Computed values

PET-OMat-S (machine-learned potential) gives CaYZn4 [No. 216] a G_VRH of 29.24 GPa, a Young's modulus (Voigt–Reuss–Hill average) of 74.84 GPa, a single-crystal elastic constant C11 of 91.40 GPa, a single-crystal elastic constant C12 of 39.25 GPa, a single-crystal elastic constant C44 of 31.56 GPa and a Voigt-Reuss-Hill Poisson ratio ν_VRH of 0.280.

HSE06 gives Cu2AlBS4 [I-4] (-0.8% biaxial strain in the (001) plane) a computed band gap E_g of 3.07 eV.

PBEsol gives B19 VPt a mean atomic volume of 13.8 Å³ per atom. Measurements on VPt (P4/mmm) find a volume of 14.08 Å³/atom (diffraction).

r2SCAN+D3(BJ)-ATM predicts that Na2CdI4 [No. 65] has a mean clamped-ion dielectric constant of 3.669 and a long-wavelength refractive index n_∞ averaged over polarisation directions of 1.915.

LAK predicts that Ru3Pd3Ge2Si [No. 38] (remark: doubtful: it includes the strain energy of another functional's geometry) has an enthalpy of formation of -0.24 eV/atom.

HSE06 predicts that Cs3SO4H [No. 215] has a minimum optical phonon frequency ω_min at the Γ point (imaginary modes negative) of 20.14 cm^-1.

r2SCAN predicts that Ge3CO8 [No. 5] has a mean atomic volume of 15.2 Å³ per atom.

PBEsol predicts that sodium tetrathioantimonate [No. 215] has a G_VRH of 6.21 GPa, a Young's modulus (Voigt–Reuss–Hill average) of 17.14 GPa, a single-crystal elastic constant C11 of 30.46 GPa, a single-crystal elastic constant C12 of 20.47 GPa and a single-crystal elastic constant C44 of 7.19 GPa.

PBEsol+D3(BJ) predicts that ordered Mg0.75Cd0.25S0.25Te0.75 [No. 160] has a mean atomic volume of 30.0 Å³ per atom.

r2SCAN predicts that Pt7Al [No. 225] (remark: doubtful) has an electronic DOS in a window of about ±0.2 eV centered on the Fermi energy of 1.046 states/eV per atom.

PBEsol+DMFT gives LaNiBi [F-43m] a largest long-lived d-shell local moment in the paramagnetic state of 0.013 μB and a largest instantaneous d-shell magnetic moment of 0.956 μB.

GFN1-xTB (tight binding) predicts that tungsten triselenide [No. 204] (under biaxial strain of -1% in the (001) plane) has a mean atomic volume of 20.3 Å³ per atom.

BEEF-vdW gives NiPdAu2In8 [No. 139] (in the NiPdAu2Sn8 lattice) an electronic DOS in a window of about ±0.4 eV centered on the Fermi energy of 0.449 states/eV per atom.

PBEsol gives HfNiPtPd [No. 47] (in the HfRhPtPd lattice) a net magnetization of 0.00 μB/atom.

r2SCAN+D3(BJ) gives magnesium metastannate [No. 11] (under biaxial strain of +3% in the (001) plane) a lattice parameter a of 5.866 Å, a b of 3.329 Å, a c of 7.739 Å, a crystallographic density D_x of 4.515 g/cm3, an average nearest-neighbor distance ⟨d_NN⟩ of 1.973 Å and a minimum first-shell distance around O of 1.950 Å.

GAM predicts that PtNiSi [No. 131] has an electronic DOS in a window of about ±0.2 eV centered on the Fermi energy of 0.555 states/eV per atom, a G_VRH of 49.51 GPa, a Young's modulus (Voigt–Reuss–Hill average) of 136.3 GPa, a single-crystal elastic constant C11 of 267.1 GPa, a single-crystal elastic constant C12 of 128.9 GPa and a single-crystal elastic constant C13 of 153.1 GPa.

HSE06 gives TiCu2Ir [Fm-3m] an enthalpy of formation of -0.11 eV/atom.

rVV10 predicts that Ti2SnS3Se3 [No. 156] has a minimum optical phonon frequency ω_min at the Γ point (imaginary modes negative) of 23.16 cm^-1.

r2SCAN gives SrTiPt2Ga [No. 119] (under biaxial strain of -1% in the (001) plane) a strain perpendicular to the (001) plane of 1.068 %.

MS-B86bl predicts that 2H-YCuO2 [No. 194] (uniaxial [0001] strain of +0.8%) has a ΔE vs. the undeformed cell of 0.528 meV/atom and a uniaxial stress (tension positive) of 1.732 GPa.

HSE06 predicts that TiIr [No. 65] (under biaxial strain of -1.5% in the (001) plane) has a mean atomic volume of 14.4 Å³ per atom. In the lab, unstrained TiIr (P4/mmm) shows a volume of 15.21 Å³/atom (diffraction).

optB86b-vdW predicts that ordered BCl1.5I1.5 [No. 6] (under 4.5 GPa) has a mean atomic volume of 25.0 Å³ per atom.

r2SCAN predicts that fluorite-type copper dialuminide has a mean atomic volume of 15.7 Å³ per atom. Experimentally, CuAl2 (I4/mcm) has a volume of 14.96 Å³/atom (diffraction).

r2SCAN predicts that KBa2InBr6 [R3] (remark: without LO-TO splitting) has a maximum zone-center phonon frequency (no LO-TO splitting) of 130 cm^-1.

HSE06 predicts that Hf2AlC [No. 166] (remark: without LO-TO splitting) has a maximum zone-center phonon frequency (no LO-TO splitting) of 615 cm^-1.

PET-OMAD-S (machine-learned potential) predicts that Mg3BeP2N6 [No. 1] has a mean atomic volume of 10.1 Å³ per atom.

PBEsol gives Ti6ZnAl [Pm-3] a bulk modulus B_0 of 120 GPa.

PBEsol predicts that rhombohedral elemental antimony [No. 166] (+2.25% shear, axes [1-100] and [0001]) has an electronic DOS in a window of about ±0.2 eV centered on the Fermi energy of 0.074 states/eV per atom, a ΔE vs. the undeformed cell of 1.815 meV/atom and a shear stress σ_s of 0.858 GPa.

BEEF-vdW gives ordered Mg0.75Cd0.25O [No. 65] a bulk modulus B_0 of 139 GPa.

PBEsol predicts that WMo2 [P-1] (+1.5% biaxial strain in the (010) plane) has a mean atomic volume of 15.7 Å³ per atom.

r2SCAN predicts that NbV2Rh3 [P4/mmm] has an enthalpy of formation of -0.42 eV/atom.

HSE06 gives dicobalt silicide [No. 194] a minimum optical phonon frequency ω_min at the Γ point (imaginary modes negative) of 56.30 cm^-1.